| formula | symmetry | system | theory | result | expt. |
|---|---|---|---|---|---|
| r-BN | R3m | wavelength: 1550 | crystal optics for second-harmonic generation (r2SCAN's bands, shifted to HSE06's gap) | Δn at 1550 nm 0.450; minimum phase-matchable second-harmonic wavelength λSH 228 nm | BN (hexagonal layered (hBN), P63/mmc): size of the birefringence 0.9 (single crystal, at 250 nm, optically negative, imaging spectroscopic ellipsometry) |
| hexagonal B3FKN3 | P-6 | wavelength: 1550 | crystal optics for second-harmonic generation (r2SCAN's bands, shifted to HSE06's gap) | Δn at 1550 nm 0.308; minimum phase-matchable second-harmonic wavelength λSH 210 nm | - |
| cubic silver tetracyanoborate (AgBC4N4) | P-43m | - | crystal optics for second-harmonic generation (r2SCAN's bands, shifted to HSE06's gap) | Δn at 1550 nm 0.000 | - |